Calculated properties

With phonons at Γ and the response to a field (r²SCAN), we obtain for Cu₃TaTe₂Se₂ (space group F-43m) (temperature: 900, bands: hse06, carriers: electrons, doping: 19) an ε_static as supplied to AMSET of 7.8 and an effective polar-optical-phonon (POP) energy of 24 meV.

With r²SCAN+rVV10, we obtain for Mg₄Te₃Br₂ (space group I-4m2) a modulus of rigidity of 10 GPa and a Young's modulus of 27 GPa.

With Boltzmann equation in PET-OMat, on a structure that the potential relaxed and DFT didn't, we obtain for CaV₂O₅ (space group Pmmn) (temperature: 300) a fractional contribution of the wave-like channel to κph at T = 300 K from the BTE using a machine-learning potential (MLP) of 7.36 %, a fraction of the scattering of heat-carrying phonons arising from four-phonon (4ph) processes at 300 K in a Boltzmann transport calculation with a machine learning interatomic potential (MLIP) of 9.1 %, a MLIP-BTE mean free path Λ50 at 50% thermal conductivity accumulation at 300 K of 6.8 nm, a κL along a at 300 K (MLIP, BTE) of 4.19 W m⁻¹ K⁻¹, a MLIP-BTE κl ∥ b at 300 K of 5.02 W m⁻¹ K⁻¹ and a c-axis lattice thermal conductivity at 300 K from the Boltzmann transport equation with a machine-learned potential of 2.78 W m⁻¹ K⁻¹.

Calculations on Fe₃ZnSn₂ (space group P6/mmm) with r²SCAN yield a ρ of 7.51 g cm⁻³, a formation energy with respect to competing phases of 104 meV atom⁻¹, a crystal binding energy relative to isolated atoms of 3.57 eV/atom and a N(EF) of 0.39 per eV per atom.

Calculations on a (2-1-12)-oriented surface of TiO₂ (titanium(IV) oxide) (space group P-31m) with r²SCAN yield a γ_surf of 0.94 J/m^2. As measured, TiO2 (rutile, P42/mnm) has a mean surface energy of 2.2 J/m² (surface enthalpy).

With r²SCAN, we obtain for rutile germanium(IV) oxide (space group P4₂/mnm) (temperature: 300, grain: 20) a lattice contribution to the thermal conductivity at 300 K, maximized over direction (Boltzmann equation, r2SCAN functional) of 62.24 W m⁻¹ K⁻¹, an isotopically pure average lattice thermal conductivity at 300 K (r2SCAN, BTE) of 49.33 W m⁻¹ K⁻¹, a r2SCAN BTE 4ph share of heat-carrying phonon scattering at T = 300 K of 2.5 %, a phonon mean free path at which the normalized cumulative κL reaches 0.5 (BTE with r2SCAN, T = 300 K) of 61.9 nm, a lattice thermal conductivity along the a axis at 300 K from the Boltzmann transport equation with r2SCAN of 39.01 W m⁻¹ K⁻¹ and a κ_lat,b (300 K, BTE, r2SCAN) of 39.01 W m⁻¹ K⁻¹. When GeO2 (P42/mnm) is measured, the thermal conductivity is 52.9 W/(m K) (film, 1100 nm, along c, 300 K, time-domain thermoreflectance).

Calculations on BeCdZn₂P₄ (space group P2₁) with r²SCAN yield a ρ of 4.53 g cm⁻³, a formation energy with respect to competing phases of 134 meV atom⁻¹ and a crystal binding energy relative to isolated atoms of 2.83 eV/atom.

With r²SCAN, we obtain for ScZn₃ (space group Pm-3m) a ρ of 6.10 g cm⁻³, a formation energy with respect to competing phases of 99 meV atom⁻¹, a crystal binding energy relative to isolated atoms of 2.37 eV/atom and a N(EF) of 0.79 per eV per atom.